Calculations on Rb3PmHo2Se6 [C2/m] with r²SCAN+rVV10 yield an E_f of -2.03 eV per atom. Calculations on WMoTe2Se2 [P3m1] with r²SCAN+rVV10 yield an occupation n_5p per Te atom of 4.1, an occupied Te 5p band centre relative to the VBM of -3.72 eV, an occupation n_4p per Se atom of 4.2 and an occupied Se 4p band centre relative to the VBM of -3.70 eV. With DFT-r2SCAN, we obtain for orthorhombic GeIrSc [Pnma, No. 62] an absorption cross section per unit volume of a small sphere in water from 400 to 700 nm of 11 μm²/μm³ and an absorption cross section per unit volume of a small sphere in water from 700 to 1350 nm of 3.9 μm²/μm³. When BaZnOS (Cmcm) is measured, the band gap is 3.9 eV (powder, diffuse reflectance). With GW (G₀W₀@r²SCAN), we obtain for orthorhombic barium zinc oxysulfide [Cmcm, No. 63] a computed electronic band gap of 3.98 eV. Calculations on orthorhombic B3Mo3Pt [Cmcm, No. 63] with DFT-r2SCAN yield an E_f of -0.42 eV per atom. With DFT-r2SCAN, we obtain for Zr6B2CS3 [C2/m] a lightness in the CIE L*a*b* color space of 68, a color coordinate a* of 0.00, a b* of -4 and a CIELAB chroma of 4. Calculations on ZnAl4 [I4/m] with DFT-r2SCAN yield a g(E_F) of 0.35 per eV per atom. With r²SCAN+rVV10, we obtain for monoclinic IrNi3Te8 [C2/m, No. 12] a bulk modulus of 53 GPa. With r²SCAN+U+rVV10, we obtain for monoclinic Br6CrHo [C2, No. 5] a conduction-band mass along the layers of 4.8 m₀, a density of states effective mass for electrons of 3.3 m₀, a N_c at 300 K of 1.5e+20 cm⁻³, an energy difference from the first conduction band to the next with the same spin of 0.07 eV, an energy distance to the bottom of the conduction band of opposite spin of 1.42 eV and an effective mass of holes of 2.6 m₀. With DFT-r2SCAN, we obtain for cubic AlCoIrZr [F-43m, No. 216] a plasma frequency ω_p of 3.27 eV, an RMS Fermi velocity of 4.63 ×10⁵ m/s and a ρλ of 22.3 ×10⁻¹⁶ Ω m². Calculations on monoclinic erbium oxide hydroxide [P21/m, No. 11] with DFT-r2SCAN yield a hole effective mass along [100] of 0.84 m₀, a m_h* (∥ b) of 1.4 m₀ and a hole effective mass perpendicular to the ab plane of 19 m₀. Calculations on tetragonal CoGaIrNb [I-4m2, No. 119] with DFT-r2SCAN yield an imaginary part of the interband dielectric function at 0.5 eV of 46, an imaginary part of the interband dielectric function at 0.75 eV of 32, an imaginary part of the interband dielectric function at 1 eV of 34, an imaginary part of the interband dielectric function at 1.25 eV of 33, an imaginary part of the interband dielectric function at 1.5 eV of 30 and an imaginary part of the interband dielectric function at 2 eV of 29. With DFT-r2SCAN, we obtain for orthorhombic La2SnZn2 [Cmmm, No. 65] a reflection dip wavelength λ_dip of 540 nm and a reflectance at the dip minimum of 49 %. With DFT-r2SCAN, we obtain for rhombohedral Au2La2Ni15 [R-3m, No. 166] a La magnetic moment of -0.10 Bohr magnetons. With DFT-r2SCAN, we obtain for monoclinic AgS3SrY [C2/m, No. 12] a density of states effective mass for electrons of 0.51 m₀, a N_c at 300 K of 9.1e+18 cm⁻³, an energy separation between the two lowest conduction bands of 0.68 eV, an effective mass of holes of 0.67 m₀, a valence band DOS mass of 1.3 m₀ and a valence band effective density of states N_v at 300 K of 3.6e+19 cm⁻³. Calculations on IrPd2Al2 [Cmmm] with DFT-r2SCAN yield a ρλ along the worst axis of 20.6 ×10⁻¹⁶ Ω m².